Rb₂SiH₄ [P2₁/m]
functional: r²SCAN
average electron effective mass: 0.79 mₑ

ScPd₄ [Imma]
functional: r²SCAN
spectral reflectance R(λ) at 450 nm: 56 %
spectral reflectance R(λ) at 550 nm: 58 %
spectral reflectance R(λ) at 633 nm: 58 %
spectral reflectance R(λ) at 650 nm: 58 %

Pr2Rh3Si [R-3m]
functional: r²SCAN
shear modulus: 45.3 GPa
E-modulus: 123 GPa
Poisson's coefficient ν: 0.36
ρ_calc: 9.33 g cm⁻³
bulk modulus under hydrostatic loading: 141 GPa
A_U: 2.4

K₂ZnPt₂O₆ [C2/m]
functional: r²SCAN
cohesive energy with SOC: 4.02 eV atom⁻¹

C₁₀H₁₈N₄O₆ [P1̄]
functional: r2SCAN+rVV10
2p orbital population per C atom (occupied states): 2.4
band center ε_2p − E_VBM of occupied C states: -5.47 eV
1s orbital population per H atom (occupied states): 0.6
band center ε_1s − E_VBM of occupied H states: -6.01 eV
2p orbital population per O atom (occupied states): 4.7
band center ε_2p − E_VBM of occupied O states: -3.80 eV

sphalerite-type cadmium selenide
functional: r2SCAN+rVV10
shear modulus: 14.4 GPa
E-modulus: 39.8 GPa
Poisson's coefficient ν: 0.38
ρ_calc: 5.60 g cm⁻³
bulk modulus under hydrostatic loading: 54.0 GPa
A_U: 1.3
experiment: density 5.74 g/cm³ (zincblende, 300 K); CdSe (F-43m): Young's modulus 53 GPa (film, on GaSb (211)B substrate, nanoindentation); CdSe (P63mc): shear modulus 15.3 GPa, Poisson's ratio 0.37; CdSe (wurtzite, P63mc): bulk modulus 53 GPa

Mg₆AgIn₂ [C2/m]
functional: r²SCAN
interband ε_2 at 0.5 eV: 107
interband ε_2 at 0.75 eV: 80
interband ε_2 at 1 eV: 52
interband ε_2 at 1.25 eV: 39
interband ε_2 at 1.5 eV: 31
interband ε_2 at 2 eV: 17

Y6PdZn5 [Immm]
functional: r²SCAN
interband ε_2 at 0.5 eV: 59
interband ε_2 at 0.75 eV: 33
interband ε_2 at 1 eV: 23
interband ε_2 at 1.25 eV: 17
interband ε_2 at 1.5 eV: 16
interband ε_2 at 2 eV: 14

LaSc₂Al₃ [P4/mmm]
functional: r²SCAN
real part of the dielectric constant at a wavelength of 633 nm: -3.1
ε″(633 nm): 26

AgBi2GeTe4 [P2/m]
functional: r2SCAN+rVV10
formation energy: -0.10 eV atom⁻¹

Ag₃Au₆Ga [P2₁/m]
functional: r²SCAN
shortest Au–Ga bond length: 2.64 Å
NN Au–Au separation: 2.84 Å
shortest Ag–Au bond length: 2.85 Å

La11In6Si4 [I4/mmm]
functional: r²SCAN
density of states at the Fermi energy: 0.66 per eV per atom